Relaxed structures from a DFT study of interstitial Fe in Dy2O3 (Ia-3)

They can include metastable forms and reference structures, such as a clean host or a free molecule. Learned potentials proposed many of the starting structures, and made any amorphous part.

A periodic cell (Dy32FeO48, charge +2, net moment 4 μB), relaxed in DD-RSH-CAM with forces of up to 0.14 eV/Å left:
81
Lattice="0 0 -10.5989 0 10.5989 0 10.5989 0 0" pbc="T T T"
Dy 0.028 5.283 -10.582
O 3.809 1.369 -9.572
O 6.762 3.91 -9.616
O 1.523 6.665 -9.538
O 4.221 9.086 -9.251
O 8.896 9.144 -9.35
O 9.543 1.494 -9.225
O 1.069 3.793 -9.221
O 6.476 6.88 -9.233
O 6.659 1.078 -9.095
O 3.937 4.275 -9.128
O 1.351 9.575 -9.127
O 9.211 6.448 -9.016
Dy 5.264 2.652 -8.308
Dy 0.15 7.948 -8.257
Dy 2.987 0.015 -7.972
Dy 7.655 5.108 -8.011
Fe 7.958 7.941 -7.956
Dy 8.262 0.174 -7.9
Dy 2.332 5.267 -7.94
Dy 5.168 7.933 -7.655
Dy 0.054 2.63 -7.603
O 6.706 9.433 -6.896
O 1.381 1.007 -6.783
O 9.258 4.204 -6.817
O 3.967 6.306 -6.785
O 4.249 1.489 -6.691
O 6.374 3.788 -6.687
O 1.097 6.795 -6.661
O 9.441 9.001 -6.678
O 7.021 6.737 -6.562
O 3.795 9.216 -6.374
O 9.155 1.372 -6.296
O 1.509 3.913 -6.34
Dy 5.29 -0.001 -5.33
Dy 2.656 2.292 -5.297
Dy 7.979 2.982 -5.281
Dy 0.008 5.294 -5.309
Dy 5.33 5.268 -5.299
Dy 2.678 7.592 -5.275
Dy 0.024 10.566 -5.285
Dy 7.95 8.277 -5.129
O 6.795 1.361 -4.297
O 3.852 3.929 -4.298
O 9.104 6.65 -4.22
O 1.521 9.205 -4.243
O 1.043 1.469 -3.927
O 9.576 3.799 -3.925
O 4.304 6.776 -3.948
O 6.313 9.125 -3.934
O 3.938 1.024 -3.826
O 6.697 4.24 -3.815
O 1.395 6.324 -3.817
O 9.243 9.533 -3.773
Dy 5.307 2.638 -3.008
Dy 0.044 7.92 -2.99
Dy 7.603 0.032 -2.666
Dy 3.009 5.281 -2.666
Dy 2.309 0.001 -2.647
Dy 8.314 5.251 -2.647
Dy 0.012 2.645 -2.305
Dy 5.274 7.961 -2.323
O 9.22 1.042 -1.498
O 1.38 4.258 -1.487
O 6.674 6.348 -1.54
O 3.924 9.557 -1.496
O 6.341 1.484 -1.388
O 4.276 3.813 -1.386
O 9.604 6.756 -1.379
O 1.015 9.105 -1.365
O 3.797 6.676 -1.07
O 6.813 9.231 -1.093
O 1.467 1.353 -1.015
O 9.122 3.921 -1.016
Dy 7.967 7.604 -0.184
Dy 10.587 0.015 -0.014
Dy 7.938 2.3 -0.032
Dy 2.663 2.99 -0.016
Dy 5.295 5.315 -0.028
Dy 2.641 8.289 -0.038
Dy 5.31 10.587 -0.004

A periodic cell (Dy32FeO48, charge +1, net moment 3 μB), relaxed in DD-RSH-CAM:
81
Lattice="0 0 -10.5989 0 10.5989 0 10.5989 0 0" pbc="T T T"
Dy 0.009 5.295 -10.58
Dy 5.3 10.597 -10.598
O 3.804 1.377 -9.559
O 6.771 3.923 -9.584
O 1.515 6.669 -9.545
O 9.044 9.214 -9.473
O 9.546 1.514 -9.228
O 1.053 3.8 -9.217
O 6.422 6.851 -9.216
O 4.231 9.097 -9.237
O 6.661 1.066 -9.098
O 3.93 4.273 -9.11
O 1.374 9.583 -9.126
O 9.215 6.424 -9.044
Dy 5.277 2.654 -8.297
Dy 0.108 7.967 -8.279
Dy 2.986 0.015 -7.959
Dy 7.618 5.191 -7.968
Dy 8.279 0.106 -7.929
Dy 2.312 5.282 -7.938
Fe 7.949 7.948 -7.949
Dy 0.022 2.643 -7.6
Dy 5.191 7.929 -7.618
O 6.682 9.472 -6.853
O 1.369 1.025 -6.787
O 9.236 4.231 -6.799
O 3.925 6.313 -6.771
O 4.245 1.497 -6.68
O 6.351 3.783 -6.669
O 1.067 6.799 -6.66
O 9.475 9.045 -6.681
O 6.853 6.682 -6.424
O 3.784 9.227 -6.352
O 9.126 1.374 -6.313
O 1.494 3.92 -6.337
Dy 5.29 0.002 -5.317
Dy 2.646 2.301 -5.294
Dy 7.959 2.986 -5.283
Dy 5.318 5.289 -5.295
Dy 10.598 5.299 -5.299
Dy 2.655 7.599 -5.276
Dy 0.003 10.579 -5.289
Dy 7.93 8.278 -5.191
O 6.788 1.368 -4.274
O 3.818 3.927 -4.265
O 9.098 6.66 -4.231
O 1.499 9.216 -4.245
O 1.034 1.481 -3.926
O 9.56 3.803 -3.92
O 4.274 6.787 -3.93
O 6.314 9.125 -3.924
O 3.928 1.032 -3.817
O 6.68 4.245 -3.8
O 1.378 6.337 -3.804
O 9.228 9.544 -3.783
Dy 5.294 2.645 -2.997
Dy 0.016 7.937 -2.986
Dy 7.6 0.021 -2.655
Dy 2.997 5.293 -2.652
Dy 2.302 0.004 -2.646
Dy 8.297 5.276 -2.643
Dy 0.004 2.652 -2.301
Dy 5.282 7.958 -2.312
O 9.217 1.052 -1.498
O 1.371 4.265 -1.481
O 6.67 6.351 -1.515
O 3.921 9.559 -1.494
O 6.337 1.494 -1.378
O 4.264 3.816 -1.372
O 9.583 6.771 -1.374
O 1.024 9.109 -1.368
O 3.8 6.68 -1.053
O 6.8 9.236 -1.067
O 1.481 1.371 -1.033
O 9.109 3.929 -1.024
Dy 7.967 7.617 -0.107
Dy 10.58 0.008 -0.003
Dy 7.938 2.311 -0.016
Dy 2.652 2.996 -0.004
Dy 5.295 5.317 -0.009
Dy 2.643 8.297 -0.022

A periodic cell (Dy32FeO48, net moment 2 μB), relaxed in DD-RSH-CAM with forces of up to 0.14 eV/Å left:
81
Lattice="0 0 -10.5989 0 10.5989 0 10.5989 0 0" pbc="T T T"
Dy 0.004 5.257 -10.595
Dy 5.304 5.287 -10.58
Dy 2.626 8.257 -10.592
Dy 5.301 10.559 -10.584
Dy 10.573 10.554 -10.58
O 6.793 3.91 -9.557
O 3.804 1.345 -9.547
O 1.499 6.624 -9.538
O 9.03 9.171 -9.475
O 9.549 1.48 -9.227
O 1.055 3.76 -9.222
O 9.194 6.329 -9.194
O 6.409 6.828 -9.195
O 4.219 9.071 -9.229
O 6.656 1.042 -9.096
O 3.933 4.234 -9.1
O 1.35 9.532 -9.092
Dy 5.293 2.635 -8.282
Dy 0.033 7.866 -8.234
Dy 8.293 0.086 -7.916
Dy 2.311 5.247 -7.932
Dy 7.651 5.226 -7.893
Fe 7.946 7.911 -7.932
Dy 2.974 10.578 -7.949
Dy 0.024 2.612 -7.594
Dy 5.173 7.892 -7.592
O 6.69 9.45 -6.855
O 1.379 1.011 -6.775
O 9.223 4.138 -6.804
O 3.901 6.274 -6.763
O 4.252 1.467 -6.669
O 1.124 6.78 -6.662
O 9.529 9.17 -6.691
O 6.345 3.762 -6.648
O 6.693 6.668 -6.358
O 9.122 1.361 -6.3
O 1.474 3.905 -6.335
O 3.781 9.202 -6.337
Dy 10.514 5.346 -5.371
Dy 2.642 2.286 -5.287
Dy 7.954 2.95 -5.273
Dy 5.292 5.259 -5.283
Dy 2.65 7.569 -5.261
Dy 0.004 10.569 -5.282
Dy 5.305 10.555 -5.312
Dy 7.994 8.21 -5.25
O 6.785 1.329 -4.26
O 3.796 3.887 -4.232
O 9.081 6.637 -4.162
O 1.503 9.197 -4.231
O 1.055 1.467 -3.911
O 9.55 3.788 -3.929
O 4.25 6.751 -3.907
O 6.328 9.067 -3.935
O 3.93 0.995 -3.81
O 6.664 4.207 -3.785
O 1.357 6.311 -3.812
O 9.237 9.514 -3.786
Dy 5.288 2.609 -2.983
Dy 0.014 7.907 -2.975
Dy 7.603 10.568 -2.66
Dy 8.29 5.237 -2.636
Dy 2.975 5.262 -2.644
Dy 2.304 10.574 -2.634
Dy 10.598 2.619 -2.311
Dy 5.282 7.924 -2.311
O 9.216 1.009 -1.492
O 1.375 4.207 -1.492
O 6.658 6.312 -1.504
O 3.916 9.523 -1.481
O 6.337 1.457 -1.369
O 4.266 3.785 -1.357
O 9.585 6.739 -1.385
O 1.026 9.075 -1.353
O 6.788 9.204 -1.067
O 1.476 1.331 -1.019
O 9.11 3.882 -1.036
O 3.794 6.644 -1.034
Dy 7.968 7.567 -0.111
Dy 7.936 2.287 -0.004
Dy 2.652 2.958 0

A periodic cell (Dy32FeO48, charge -2), relaxed in DD-RSH-CAM:
81
Lattice="0 0 -10.5989 0 10.5989 0 10.5989 0 0" pbc="T T T"
Dy 2.591 2.917 -10.519
O 3.971 1.411 -9.661
O 6.794 3.957 -9.579
O 1.53 6.673 -9.586
O 9.089 9.255 -9.594
O 9.441 1.595 -9.27
O 6.348 6.806 -9.25
O 4.285 9.098 -9.259
O 1.307 9.419 -9.32
O 1.016 3.919 -9.245
O 6.686 1.047 -9.127
O 3.932 4.254 -9.102
O 9.219 6.343 -9.13
Dy 5.336 2.667 -8.329
Dy 0.038 7.971 -8.244
Fe 0.823 0.044 -7.992
Dy 3.222 0.015 -7.975
Dy 8.315 0.01 -7.967
Dy 2.312 5.32 -7.969
Dy 7.616 5.32 -7.97
Dy 0.022 2.696 -7.683
Dy 5.332 7.964 -7.61
O 9.215 4.295 -6.803
O 3.93 6.378 -6.834
O 6.673 9.584 -6.813
O 4.277 1.533 -6.685
O 6.348 3.825 -6.688
O 1.019 6.723 -6.691
O 9.402 9.004 -6.66
O 1.286 1.236 -6.632
O 9.079 1.378 -6.353
O 6.784 6.67 -6.359
O 1.522 3.972 -6.35
O 3.962 9.222 -6.284
Dy 2.593 7.713 -5.416
Dy 5.35 0.037 -5.301
Dy 2.638 2.339 -5.295
Dy 7.965 3.002 -5.331
Dy 0.01 5.301 -5.311
Dy 5.268 5.324 -5.322
Dy 7.921 8.273 -5.283
Dy 0.039 10.519 -5.346
O 3.806 3.957 -4.252
O 9.097 6.662 -4.258
O 6.824 1.412 -4.242
O 1.509 9.226 -4.203
O 4.246 6.827 -3.966
O 1.067 1.497 -3.922
O 9.543 3.811 -3.947
O 6.339 9.147 -3.925
O 3.955 1.079 -3.821
O 6.658 4.285 -3.822
O 1.372 6.363 -3.829
O 9.222 9.519 -3.799
Dy 5.298 2.677 -2.989
Dy 0.012 7.963 -2.993
Dy 2.329 0.017 -2.677
Dy 7.646 0.018 -2.674
Dy 2.979 5.316 -2.668
Dy 8.283 5.312 -2.665
Dy 0.017 2.672 -2.353
Dy 5.3 7.954 -2.347
O 9.228 1.112 -1.548
O 1.373 4.271 -1.509
O 6.661 6.346 -1.514
O 3.958 9.557 -1.524
O 6.352 1.495 -1.41
O 4.24 3.801 -1.369
O 9.543 6.822 -1.394
O 1.069 9.129 -1.429
O 1.516 1.407 -1.147
O 9.107 3.966 -1.073
O 3.812 6.674 -1.086
O 6.831 9.222 -1.1
Dy 2.644 8.297 -0.052
Dy 5.356 -0.001 -0.044
Dy 0.041 0.097 -0.027
Dy 7.94 2.35 -0.045
Dy 0.013 5.345 -0.024
Dy 5.273 5.303 -0.018
Dy 7.97 7.629 -0.006

A periodic cell (Dy32FeO48, charge -2, net moment 4 μB), relaxed in DD-RSH-CAM with forces of up to 0.13 eV/Å left:
81
Lattice="0 0 -10.5989 0 10.5989 0 10.5989 0 0" pbc="T T T"
Dy 2.577 2.909 -10.509
O 3.967 1.408 -9.652
O 6.783 3.971 -9.578
O 1.517 6.672 -9.592
O 9.105 9.256 -9.611
O 9.355 1.694 -9.28
O 4.315 9.101 -9.266
O 1.439 9.416 -9.286
O 1.012 3.922 -9.232
O 6.35 6.811 -9.25
O 6.673 1.04 -9.13
O 3.924 4.254 -9.103
O 9.219 6.349 -9.131
Dy 5.343 2.67 -8.33
Dy 0.012 7.956 -8.256
Fe 0.755 0.044 -7.991
Dy 3.228 0.037 -7.991
Dy 8.326 0.012 -7.967
Dy 2.312 5.322 -7.97
Dy 7.616 5.321 -7.97
Dy 0.026 2.684 -7.687
Dy 5.332 7.969 -7.613
O 9.221 4.297 -6.808
O 3.929 6.377 -6.829
O 6.665 9.587 -6.808
O 4.312 1.54 -6.684
O 6.356 3.825 -6.69
O 1.032 6.748 -6.696
O 1.431 1.193 -6.628
O 9.349 8.917 -6.643
O 6.774 6.663 -6.361
O 9.103 1.378 -6.326
O 1.517 3.968 -6.349
O 3.93 9.231 -6.303
Dy 2.611 7.694 -5.391
Dy 5.347 0.036 -5.302
Dy 2.659 2.342 -5.278
Dy 7.97 3.011 -5.328
Dy 0.007 5.309 -5.32
Dy 5.273 5.317 -5.325
Dy 7.9 8.249 -5.267
Dy 0.002 10.518 -5.327
O 6.826 1.413 -4.252
O 3.817 3.968 -4.243
O 9.102 6.659 -4.249
O 1.501 9.227 -4.218
O 9.55 3.82 -3.952
O 4.248 6.828 -3.969
O 1.054 1.498 -3.931
O 6.322 9.153 -3.917
O 3.951 1.083 -3.814
O 6.665 4.283 -3.825
O 1.378 6.362 -3.825
O 9.22 9.52 -3.793
Dy 5.3 2.678 -2.99
Dy 0.01 7.962 -2.989
Dy 2.323 0.015 -2.68
Dy 7.638 0.019 -2.673
Dy 2.984 5.307 -2.661
Dy 8.281 5.316 -2.669
Dy 0.013 2.674 -2.356
Dy 5.303 7.952 -2.346
O 9.225 1.116 -1.55
O 1.375 4.266 -1.504
O 6.664 6.348 -1.513
O 3.954 9.551 -1.535
O 6.336 1.483 -1.426
O 4.245 3.794 -1.363
O 9.546 6.82 -1.394
O 1.065 9.131 -1.417
O 1.509 1.401 -1.154
O 9.104 3.975 -1.089
O 3.818 6.662 -1.094
O 6.833 9.219 -1.098
Dy 7.913 2.378 -0.065
Dy 2.663 8.291 -0.065
Dy 0.02 0.118 -0.027
Dy 0.008 5.336 -0.026
Dy 5.269 5.304 -0.016
Dy 7.968 7.625 -0.014
Dy 5.361 10.596 -0.049

A periodic cell (Dy32FeO48, charge +2), relaxed in DD-RSH-CAM:
81
Lattice="0 0 -10.5989 0 10.5989 0 10.5989 0 0" pbc="T T T"
Dy 0.021 5.291 -10.575
O 3.803 1.384 -9.562
O 6.766 3.943 -9.596
O 1.505 6.67 -9.532
O 8.927 9.165 -9.354
O 4.209 9.093 -9.25
O 9.533 1.504 -9.226
O 1.056 3.798 -9.212
O 6.543 6.969 -9.165
O 6.647 1.088 -9.094
O 3.931 4.291 -9.119
O 1.355 9.595 -9.13
O 9.167 6.542 -8.926
Dy 5.267 2.668 -8.298
Dy 0.141 7.972 -8.246
Dy 2.982 0.022 -7.968
Dy 7.652 5.156 -7.973
Dy 8.246 0.141 -7.924
Dy 2.315 5.275 -7.928
Fe 7.949 7.948 -7.948
Dy 5.158 7.924 -7.651
Dy 0.032 2.629 -7.6
O 6.731 9.354 -6.97
O 1.367 1.006 -6.778
O 9.251 4.209 -6.803
O 3.943 6.301 -6.767
O 4.243 1.5 -6.685
O 6.364 3.793 -6.67
O 9.355 8.927 -6.731
O 1.09 6.803 -6.647
O 6.969 6.729 -6.541
O 3.793 9.226 -6.365
O 9.132 1.354 -6.301
O 1.496 3.912 -6.335
Dy 5.277 0.006 -5.322
Dy 2.643 2.299 -5.297
Dy 7.968 2.983 -5.279
Dy 0.001 5.297 -5.298
Dy 5.322 5.277 -5.293
Dy 2.669 7.598 -5.265
Dy 0.006 10.572 -5.276
Dy 7.925 8.246 -5.157
O 6.779 1.367 -4.291
O 3.836 3.931 -4.279
O 9.094 6.646 -4.21
O 1.501 9.211 -4.243
O 1.019 1.461 -3.931
O 9.562 3.801 -3.914
O 4.292 6.779 -3.931
O 6.302 9.13 -3.944
O 3.932 1.018 -3.836
O 6.686 4.243 -3.798
O 1.385 6.334 -3.803
O 9.226 9.532 -3.793
Dy 5.298 2.642 -2.999
Dy 0.021 7.928 -2.985
Dy 7.598 0.031 -2.668
Dy 2.999 5.297 -2.656
Dy 2.3 0 -2.643
Dy 8.298 5.266 -2.629
Dy 0.001 2.656 -2.299
Dy 5.277 7.968 -2.315
O 9.212 1.054 -1.5
O 1.367 4.28 -1.462
O 6.671 6.365 -1.505
O 3.914 9.561 -1.496
O 6.336 1.496 -1.384
O 4.28 3.836 -1.366
O 9.595 6.766 -1.355
O 1.006 9.118 -1.368
O 3.797 6.685 -1.055
O 6.804 9.249 -1.088
O 1.462 1.365 -1.019
O 9.118 3.93 -1.007
Dy 7.973 7.649 -0.14
Dy 5.297 0 -0.001
Dy 10.576 0.022 -0.005
Dy 7.93 2.315 -0.02
Dy 2.655 2.997 -0.001
Dy 5.293 5.322 -0.023
Dy 2.629 8.298 -0.033

A periodic cell (Dy32FeO48, charge +2, net moment 2 μB), relaxed in DD-RSH-CAM:
81
Lattice="0 0 -10.5989 0 10.5989 0 10.5989 0 0" pbc="T T T"
Dy 0.028 5.287 -10.583
O 3.814 1.375 -9.572
O 6.767 3.911 -9.613
O 1.506 6.669 -9.532
O 8.925 9.151 -9.35
O 4.217 9.09 -9.257
O 9.552 1.494 -9.236
O 1.056 3.801 -9.22
O 6.429 6.858 -9.25
O 6.664 1.073 -9.094
O 3.934 4.277 -9.127
O 1.36 9.588 -9.135
O 9.159 6.529 -8.934
Dy 5.27 2.655 -8.31
Dy 0.162 7.976 -8.241
Dy 2.994 0.018 -7.978
Dy 7.638 5.128 -7.998
Fe 7.959 7.94 -7.956
Dy 8.282 0.154 -7.914
Dy 2.322 5.263 -7.934
Dy 5.157 7.905 -7.669
Dy 0.048 2.627 -7.604
O 6.759 9.353 -6.978
O 1.384 1.006 -6.785
O 9.253 4.208 -6.818
O 3.957 6.292 -6.777
O 4.262 1.481 -6.692
O 6.365 3.789 -6.677
O 1.102 6.791 -6.654
O 9.487 9.023 -6.661
O 6.993 6.729 -6.563
O 3.812 9.213 -6.381
O 9.15 1.371 -6.298
O 1.504 3.907 -6.339
Dy 2.659 2.29 -5.3
Dy 7.978 2.983 -5.282
Dy 0.01 5.289 -5.308
Dy 5.331 5.272 -5.294
Dy 2.679 7.593 -5.27
Dy 0.022 10.572 -5.283
Dy 5.288 10.592 -5.327
Dy 7.97 8.264 -5.158
O 6.795 1.354 -4.307
O 3.848 3.924 -4.292
O 9.104 6.642 -4.22
O 1.518 9.206 -4.242
O 6.327 9.113 -3.96
O 1.058 1.482 -3.92
O 9.573 3.799 -3.921
O 4.3 6.774 -3.944
O 3.95 1.01 -3.84
O 6.695 4.237 -3.808
O 1.392 6.324 -3.815
O 9.246 9.53 -3.774
Dy 5.305 2.635 -3.007
Dy 0.039 7.92 -2.984
Dy 7.607 0.026 -2.674
Dy 3.007 5.282 -2.663
Dy 2.313 0.001 -2.65
Dy 8.307 5.256 -2.639
Dy 0.013 2.647 -2.303
Dy 5.279 7.961 -2.331
O 9.221 1.044 -1.504
O 1.369 4.274 -1.473
O 6.67 6.352 -1.539
O 3.928 9.556 -1.498
O 6.345 1.483 -1.391
O 4.26 3.801 -1.392
O 9.591 6.769 -1.354
O 1.017 9.107 -1.37
O 3.8 6.676 -1.07
O 6.813 9.238 -1.092
O 1.471 1.357 -1.022
O 9.122 3.929 -1.007
Dy 7.947 7.614 -0.155
Dy 10.588 0.012 -0.017
Dy 7.939 2.301 -0.031
Dy 2.659 2.99 -0.012
Dy 5.298 5.308 -0.031
Dy 2.639 8.291 -0.043
Dy 5.307 10.594 -0.006

A periodic cell (Dy32FeO48, charge +2, net moment 4 μB), relaxed in DD-RSH-CAM with forces of up to 0.11 eV/Å left:
81
Lattice="0 0 -10.5989 0 10.5989 0 10.5989 0 0" pbc="T T T"
Dy 0.03 5.28 -10.586
O 3.812 1.37 -9.571
O 6.765 3.916 -9.611
O 1.518 6.664 -9.541
O 8.938 9.177 -9.388
O 4.221 9.082 -9.251
O 9.542 1.506 -9.229
O 1.067 3.795 -9.22
O 6.477 6.894 -9.226
O 6.66 1.077 -9.1
O 3.939 4.276 -9.125
O 1.362 9.582 -9.131
O 9.198 6.47 -8.991
Dy 5.266 2.651 -8.307
Dy 0.155 7.958 -8.262
Dy 2.99 0.014 -7.972
Dy 7.649 5.106 -7.994
Fe 7.958 7.941 -7.956
Dy 8.266 0.176 -7.917
Dy 2.33 5.268 -7.94
Dy 5.163 7.922 -7.652
Dy 0.052 2.632 -7.603
O 6.719 9.411 -6.921
O 1.38 1.006 -6.786
O 9.257 4.206 -6.812
O 3.957 6.3 -6.781
O 4.25 1.488 -6.692
O 6.376 3.776 -6.683
O 1.097 6.798 -6.662
O 9.44 8.987 -6.686
O 6.979 6.705 -6.524
O 3.801 9.217 -6.37
O 9.152 1.365 -6.301
O 1.506 3.913 -6.342
Dy 5.29 0.004 -5.327
Dy 2.655 2.293 -5.299
Dy 7.98 2.975 -5.278
Dy 0.012 5.296 -5.307
Dy 5.333 5.269 -5.301
Dy 2.681 7.588 -5.273
Dy 0.021 10.564 -5.29
Dy 7.948 8.27 -5.136
O 6.798 1.357 -4.293
O 3.847 3.924 -4.289
O 9.109 6.651 -4.221
O 1.516 9.203 -4.248
O 1.041 1.469 -3.932
O 9.576 3.802 -3.925
O 4.304 6.77 -3.944
O 6.314 9.122 -3.942
O 3.941 1.017 -3.832
O 6.699 4.237 -3.809
O 1.395 6.325 -3.815
O 9.242 9.53 -3.781
Dy 5.306 2.638 -3.007
Dy 0.042 7.922 -2.986
Dy 7.607 0.023 -2.666
Dy 3.011 5.283 -2.663
Dy 2.305 -0.001 -2.65
Dy 8.312 5.259 -2.647
Dy 0.012 2.644 -2.308
Dy 5.277 7.959 -2.325
O 9.219 1.046 -1.504
O 1.376 4.264 -1.481
O 6.675 6.35 -1.531
O 3.923 9.557 -1.498
O 6.34 1.48 -1.389
O 4.278 3.813 -1.382
O 9.602 6.76 -1.371
O 1.015 9.111 -1.368
O 3.802 6.677 -1.065
O 6.808 9.23 -1.093
O 1.471 1.359 -1.023
O 9.119 3.924 -1.019
Dy 7.97 7.613 -0.177
Dy 10.583 0.012 -0.013
Dy 7.937 2.305 -0.035
Dy 2.663 2.992 -0.015
Dy 5.296 5.318 -0.022
Dy 2.637 8.291 -0.04
Dy 5.308 10.584 -0.005

A periodic cell (Dy32FeO48, charge -2, net moment 2 μB), relaxed in DD-RSH-CAM with forces of up to 0.24 eV/Å left:
81
Lattice="0 0 -10.5989 0 10.5989 0 10.5989 0 0" pbc="T T T"
Dy 7.971 7.634 -10.593
Dy 2.573 2.904 -10.506
O 3.979 1.407 -9.662
O 6.786 3.959 -9.576
O 1.528 6.687 -9.585
O 9.109 9.263 -9.573
O 9.395 1.617 -9.259
O 4.313 9.085 -9.271
O 1.344 9.44 -9.334
O 1.004 3.93 -9.239
O 6.351 6.8 -9.247
O 6.673 1.041 -9.127
O 3.922 4.251 -9.101
O 9.22 6.348 -9.127
Dy 5.336 2.671 -8.33
Dy 0.046 7.986 -8.235
Dy 8.299 0.012 -7.964
Fe 0.928 0.077 -8.039
Dy 2.303 5.322 -7.969
Dy 7.619 5.321 -7.969
Dy 3.306 10.59 -7.97
Dy 10.598 2.704 -7.692
Dy 5.342 7.949 -7.606
O 9.21 4.295 -6.798
O 3.927 6.372 -6.832
O 6.662 9.587 -6.811
O 1.285 1.237 -6.655
O 4.289 1.528 -6.679
O 6.348 3.822 -6.687
O 1.012 6.72 -6.692
O 9.374 8.992 -6.656
O 6.779 6.662 -6.355
O 9.075 1.374 -6.349
O 1.514 3.968 -6.349
O 3.978 9.208 -6.271
Dy 2.588 7.708 -5.412
Dy 0.016 10.507 -5.354
Dy 5.357 0.033 -5.284
Dy 2.635 2.337 -5.301
Dy 7.961 3.002 -5.325
Dy 0.005 5.302 -5.31
Dy 5.263 5.315 -5.321
Dy 7.918 8.264 -5.28
O 3.797 3.951 -4.255
O 9.094 6.66 -4.252
O 6.826 1.41 -4.239
O 1.5 9.227 -4.21
O 4.251 6.824 -3.964
O 1.059 1.5 -3.94
O 9.538 3.814 -3.945
O 6.343 9.144 -3.918
O 3.947 1.079 -3.821
O 6.653 4.284 -3.818
O 1.372 6.361 -3.825
O 9.223 9.519 -3.8
Dy 5.293 2.676 -2.991
Dy 0.01 7.962 -2.994
Dy 2.318 0.014 -2.684
Dy 7.653 0.021 -2.672
Dy 2.979 5.311 -2.666
Dy 8.279 5.315 -2.662
Dy 0.015 2.673 -2.355
Dy 5.304 7.952 -2.344
O 9.221 1.127 -1.549
O 1.372 4.27 -1.506
O 6.662 6.348 -1.505
O 3.958 9.558 -1.534
O 6.349 1.496 -1.416
O 4.244 3.799 -1.371
O 9.536 6.829 -1.391
O 1.072 9.12 -1.431
O 1.511 1.404 -1.16
O 9.106 3.975 -1.073
O 3.812 6.67 -1.088
O 6.844 9.225 -1.097
Dy 5.364 0.001 -0.059
Dy 7.933 2.361 -0.05
Dy 2.652 8.296 -0.065
Dy 0.027 0.108 -0.026
Dy 5.266 5.303 -0.016
Dy 0.013 5.352 -0.024

A periodic cell (Dy32FeO48, charge -1, net moment 3 μB), relaxed in DD-RSH-CAM:
81
Lattice="0 0 -10.5989 0 10.5989 0 10.5989 0 0" pbc="T T T"
Dy 10.556 0.075 -10.593
Dy 7.938 7.605 -10.598
Dy 2.591 2.932 -10.543
O 3.929 1.397 -9.626
O 6.763 3.952 -9.562
O 1.483 6.657 -9.562
O 9.06 9.231 -9.559
O 9.376 1.61 -9.26
O 4.291 9.069 -9.253
O 1.006 3.864 -9.232
O 6.333 6.787 -9.229
O 1.295 9.405 -9.242
O 6.637 1.029 -9.11
O 3.904 4.248 -9.094
O 9.197 6.322 -9.115
Dy 5.322 2.681 -8.313
Dy 10.557 7.913 -8.231
Dy 8.275 0 -7.95
Dy 2.285 5.3 -7.95
Dy 7.594 5.3 -7.95
Fe 0.984 0 -7.947
Dy 3.359 0.002 -7.95
Dy 10.558 2.684 -7.67
Dy 5.32 7.919 -7.587
O 9.197 4.277 -6.785
O 3.903 6.351 -6.806
O 6.637 9.57 -6.79
O 1.298 1.193 -6.655
O 6.332 3.813 -6.671
O 1.006 6.736 -6.668
O 4.292 1.531 -6.646
O 9.376 8.99 -6.642
O 9.062 1.368 -6.341
O 1.483 3.942 -6.339
O 6.764 6.648 -6.339
O 3.929 9.204 -6.274
Dy 2.591 7.668 -5.357
Dy 2.618 2.321 -5.271
Dy 7.938 2.993 -5.304
Dy 5.252 5.296 -5.3
Dy 10.585 5.289 -5.289
Dy 7.895 8.248 -5.264
Dy 10.557 10.525 -5.305
Dy 5.332 0.012 -5.246
O 6.804 1.392 -4.224
O 3.775 3.936 -4.239
O 9.078 6.651 -4.239
O 1.471 9.219 -4.209
O 1.022 1.483 -3.917
O 9.522 3.799 -3.927
O 4.219 6.807 -3.946
O 6.32 9.118 -3.901
O 3.916 1.062 -3.791
O 6.635 4.263 -3.803
O 1.355 6.351 -3.805
O 9.194 9.511 -3.782
Dy 5.272 2.662 -2.977
Dy 10.582 7.945 -2.976
Dy 2.283 0.001 -2.65
Dy 7.616 0 -2.65
Dy 8.257 5.3 -2.651
Dy 2.959 5.299 -2.65
Dy 10.582 2.654 -2.325
Dy 5.271 7.938 -2.324
O 9.194 1.088 -1.52
O 1.354 4.249 -1.496
O 6.635 6.337 -1.499
O 3.916 9.537 -1.509
O 6.319 1.481 -1.401
O 4.219 3.792 -1.355
O 9.522 6.799 -1.375
O 1.021 9.117 -1.384
O 1.471 1.38 -1.091
O 9.077 3.949 -1.063
O 3.774 6.664 -1.062
O 6.803 9.207 -1.077
Dy 5.331 10.588 -0.055
Dy 7.895 2.351 -0.037
Dy 5.251 5.303 -0.002
Dy 10.584 5.31 -0.013
Dy 2.617 8.279 -0.029
